First-principles data

With DFT-HSE06, we obtain for MgFeO₂ (No. 47) a maximum local spin moment of 3.611 Bohr magnetons.

With DFT-PBEsol, we obtain for LiAlS₂ (lithium aluminum disulfide) (No. 160) a static dielectric constant of 10.5.

Calculations on Cu₂NiSn (No. 123) (uniaxially strained by -4.5% along [110], zero transverse strain) with DFT-r2SCAN (remark: without LO-TO splitting) yield a highest phonon wavenumber at q = 0 (without LO–TO splitting) of 277 cm^-1.

Calculations on C₂₂H₁₇N (No. 5) (pressure: 2 GPa) with r²SCAN+D3(BJ) yield a cell volume per atom of 8.4 Å³ per atom. When C22H17N (C2) at ambient pressure is measured, the volume is 9.67 Å³/atom (133 K, diffraction).